NaEuS2 (R-3m): theory against experiment

Lattice constant a. Calculations give 4.036 Å with GGA-PBEsol. Experiment gives 4.042 Å (α-NaFeO2 type, X-ray diffraction).

Lattice constant c. Calculations give 19.55 Å with GGA-PBEsol. Measurements give 19.92 Å (powder, diffraction).